Calculated properties

## Ca2Pt9Sr (C2/m), Hf(Ca) center, 1-in-6 replacement
HSE results
substitution energy E_sub: 0.47 eV

## MgPt6Zn (Fm-3m)
r²SCAN results
ΔHf: -0.49 eV atom⁻¹

## (100)-oriented Hf2In3Mg surface (Cmmm), slab thickness = 6.2 Å
HSE results
DOS within ~0.2 eV of EF: 0.424 states/eV per atom

## (110)-oriented Hf3Pd2Ru surface (P4/mmm), slab thickness = 6.8 Å
r2SCAN+SOC results
DOS within ~0.2 eV of EF: 0.740 states/eV per atom

## (010)-oriented AlTa3 surface (Cmcm), slab thickness = 9.5 Å
PET-MAD-S 1.6 (machine-learned potential) results
γ_surf: 2.62 J/m2

## Ag3Mg2Sc2Zn (P-4m2), Cd(Mg) center, 12.5% Cd doping
GGA-PBEsol results
DOS within ~0.4 eV of EF: 0.570 states/eV per atom

## AlGaN4Sc2 (C2/m), neutral V(Ga) center, 32-atom simulation cell, with respect to the elemental phases
r2SCAN+SOC results
defect formation enthalpy ΔHf: 6.15 eV

## AsNb2Ti (P1), neutral V(Nb) center (14-fold site), 32-atom simulation cell
r²SCAN results
average nearest-neighbor outward relaxation at the defect site: -0.009 angstrom
maximum displacement of a host atom from its unrelaxed position: 0.296 angstrom

## Re3S4SnTe4 (R3m)
rev-vdW-DF2 results
DOS within ~0.4 eV of EF: 0.418 states/eV per atom

## Bi2O4Sr (C2/m), Na(Sr) center, 1-in-4 replacement
vdW-DF2 results
total spin moment per cell: 1 μB
largest atomic spin magnetic moment: 0.400 μB

## half-Heusler BiGdPd
r²SCAN results
largest atomic spin magnetic moment: 7.084 μB

## Ca2FeO6W (R3), Ta(W) center, 1-in-4 replacement
SOGGA results
DOS within ~0.4 eV of EF: 0.281 states/eV per atom
near-EF spin polarization: -99.66 %
total spin moment per cell: 17 μB
largest atomic spin magnetic moment: 3.709 μB

## Hf2S3Se3Ta (R3)
HSE06+D3(BJ) results
DOS within ~0.2 eV of EF: 0.340 states/eV per atom

## KBr2 (C2/m), (010) surface, 9.8 Å film
HSE results
EA: 3.66 eV

## InAsS3, sheet
PBEsol+D3(BJ) results
EA: 4.84 eV

## CrMnV3 (C2/c), Re(Mn) center, 1-in-6 replacement
WC results
remark: doubtful: it includes the strain energy of another functional's geometry
substitution energy E_sub: -0.09 eV

## CrCu2S4, free-standing 2D crystal
HISS results
EA: 4.73 eV

## Ba4Zn3 (R-3m), neutral V(Ba) center (7-fold site), supercell of 28 atoms, under zinc-rich conditions
r²SCAN results
defect formation enthalpy ΔHf: 1.35 eV

## Ba2Ir3O8 (C2/m)
HSE results
remark: doubtful: it includes the strain energy of another functional's geometry
ΔHf: -1.41 eV atom⁻¹

## Al2GaIr2La2 (C2/m)
HSE results
average volume per atom: 20.7 Å³ per atom

## (11-20)-oriented Ba2PtSi surface (R3m), slab thickness = 6.5 Å
r²SCAN results
γ_surf: 0.55 J/m2

## SbGaTe3 (P-1)
r2SCAN+D3(BJ) results
lattice parameter a: 4.231 angstrom
unit-cell edge length b: 6.888 angstrom
lattice parameter c: 11.54 angstrom

## (100)-oriented Co2Ga2Sr surface (P4/nmm), slab thickness = 6.2 Å
GGA-PBEsol results
average distance from each atom to its closest neighbor: 2.466 angstrom
slab thickness between the outermost nuclei: 4.422 angstrom
shortest interatomic distance: 2.234 angstrom

## C4MoNbTi6 (R3m), neutral Nb(Ti) center (site 2 of 2), 24-atom simulation cell, with respect to the elemental phases
optPBE-vdW results
remark: doubtful: it includes the strain energy of another functional's geometry
defect formation enthalpy ΔHf: 0.37 eV

## BaB6 (Pm-3m)
MACE-MPA-0 (machine-learned potential) results
average volume per atom: 11.0 Å³ per atom
observed: volume 11.11 Å³/atom (diffraction)

## Ag3S8Ti3 (R-3m), neutral Ti(i) center, 28-atom simulation cell
r²SCAN results
remark: doubtful: the cells may differ in a second way, such as a distortion that only some of them made, so their differences needn't come from the stated change
DOS within ~0.4 eV of EF: 0.433 states/eV per atom

## Br3CsIn (I4/mmm), Cd(In) center (site 1 of 2), 1-in-6 replacement
r²SCAN results
lattice parameter a: 8.062 angstrom
lattice parameter c: 11.43 angstrom
mean dopant–neighbour distance over the 6 closest atoms: 2.796 angstrom
per-atom volume change ΔV/V0: -3.006 %

## F6Na2Zr (P-31m)
DD-r2SCANH results
calculated maximum gap around the Fermi energy: 13.43 eV
calculated E_LUMO − E_HOMO: 13.43 eV

## SrIr2B2 (Fddd), neutral Ir vacancy, 30-atom cell, from the pure elements
GGA-PBEsol results
defect formation enthalpy ΔHf: 3.08 eV

## rock-salt HgTe
SCAN+rVV10 results
average volume per atom: 26.8 Å³ per atom
observed: HgTe (F-43m): volume 33.85 Å³/atom (diffraction)

## HfTaSi, (100) film, about 11 Å thick (on the ordered crystal's own axes)
HSE results
calculated electronic band gap: 0.00 eV

## AsP3Si2Zn2 (C2), Te(As) center, 1-in-4 replacement
PBEsol+U results
calculated maximum gap around the Fermi energy: 0.932 eV
calculated E_LUMO − E_HOMO: 0.000 eV